DFT results

According to r2SCAN, TiNi2Al (Fm-3m) has an electronic density of states near the Fermi level (within about 0.2 eV) of 0.817 states/eV per atom and an avg. Fermi velocity vF of 3.241 10⁵ m/s.
At the RPBE level, orthorhombic CuIrNb2 (Pmm2, no. 25) (remark: doubtful: it includes the strain energy of another functional's geometry) shows an E_form of -0.23 eV/atom.
At the PBEsol level, trigonal Al3CoCu (P3m1, no. 156) shows a B0 of 134 GPa.
At the PBE level, TiP-type ZrAs (P63/mmc) (+2.4% biaxial strain in the (0001) plane) shows a calculated band gap of 0.00 eV. In experiments on unstrained ZrAs (P63/mmc), the band gap is 0 eV (metallic, no gap).
At the PBEsol level, cubic Co2GeLi (Fm-3m, no. 225) shows an E_form of -0.23 eV/atom.
At the PBEsol level, orthorhombic P2Pd2Sr (Fmmm, no. 69) shows a B0 of 118 GPa.
According to PBEsol, hexagonal diamond Sn (P63/mmc) has a shear modulus (VRH average) of 22.93 GPa, a Hill-averaged Young's modulus of 58.40 GPa, an elastic tensor component C11 of 76.57 GPa, an elastic tensor component C12 of 30.11 GPa, an elastic tensor component C13 of 20.79 GPa and an elastic tensor component C33 of 89.76 GPa. Experiment gives Sn (I41/amd) a Young's modulus of 44.3 GPa (298 K). Experiment gives Sn (β, I41/amd) a shear modulus of 18 GPa.
According to r2SCAN, GaBP2 (P3m1) has a B0 of 111 GPa.
At the PET-OMat-S (machine-learned potential) level, tetragonal N4Nb2TaZr (P4mm, no. 99) (remark: without LO-TO splitting) shows a highest-frequency Γ mode without LO–TO splitting of 572 cm-1.
At the LAK level, hexagonal Ga2Y (P6/mmm, no. 191) shows an electronic density of states near the Fermi level (within about 0.2 eV) of 0.363 states/eV per atom and an avg. Fermi velocity vF of 6.971 10⁵ m/s.
At the MACE-MPA-0 (machine-learned potential) level, zinc-blende indium phosphide (F-43m, no. 216) (+0.75% equibiaxial strain in (111)) shows an E_strained − E_unstrained of 1.232 meV/atom and an average in-plane normal stress (+ tensile, − compressive) of 0.975 GPa.
According to PBEsol, tetragonal Ge2Si (I4_1/amd, no. 141) (+1% equibiaxial strain in (001)) has an E_strained − E_unstrained of 1.878 meV/atom and an average in-plane normal stress (+ tensile, − compressive) of 1.366 GPa.
According to PBEsol, rhombohedral C2SiTa (R-3m, no. 166) has a θD from elastic constants of 661.9 K.
According to PBEsol on HSE06 bands+SOC, zinc-blende cadmium selenide (F-43m, no. 216) has a spherically averaged electron mobility μn (300 K) of 750.9 cm² V⁻¹ s⁻¹ and a hole mobility μh at 300 K (averaged over directions) of 50.04 cm² V⁻¹ s⁻¹. In the lab, it shows an electron mobility of 500 cm²/(V s) (β, single crystal, 300 K, largest measured, nearly pure) and a hole mobility of 10 cm²/(V s) (zincblende, intrinsic).
According to LDA, AlB2-type yttrium diboride has a mean atomic volume of 11.5 Å3/atom. In experiments on YB2 (P6/mmm), the volume is 12.12 Å³/atom (diffraction).
At the PBEsol level, ScAlN2 (P4/mmm) shows a θD from elastic constants of 997.1 K.
According to LDA, trigonal NiTi2 (P-3m1, no. 164) has an electronic density of states near the Fermi level (within about 0.2 eV) of 1.091 states/eV per atom and an avg. Fermi velocity vF of 3.149 10⁵ m/s.
At the r2SCAN level, cubic molybdenum dihydride (MoH2) (Fm-3m, no. 225) shows a room-temperature resistivity of 21.6 μΩ-cm.
According to PET-OMat-S (machine-learned potential), TiTaVC2 (R3m) (remark: doubtful: the cell is unstable against strain in DFT) has a shear modulus (VRH average) of 107.5 GPa, a Hill-averaged Young's modulus of 273.6 GPa, an elastic tensor component C11 of 396.9 GPa, an elastic tensor component C12 of 91.70 GPa, an elastic tensor component C13 of 109.3 GPa and an elastic tensor component C33 of 385.5 GPa.
At the PET-OMat-S (machine-learned potential) level, cubic titanium carbide (+1.6% equibiaxial strain in (001)) shows a mean atomic volume of 10.4 Å3/atom. Measurements on unstrained TiC (Fm-3m) find a volume of 10.13 Å³/atom (diffraction).
According to r2SCAN+SOC, TiTaCu2 (P-6m2) has an electronic density of states near the Fermi level (within about 0.2 eV) of 0.968 states/eV per atom.
According to PET-MAD-S 1.6 (machine-learned potential), hexagonal CN2NbTa2 (P-6m2, no. 187) has an E_form of -1.07 eV/atom.
At the LDA level, rhombohedral NaO2Tl (R-3m, no. 166) shows an electron effective mass m* of 0.23 m_0.
According to PW91, Y2C (R-3m) (at 6 GPa) has a mean atomic volume of 21.1 Å3/atom. Experimentally, Y2C (R-3m) at ambient pressure has a volume of 22.71 Å³/atom (diffraction).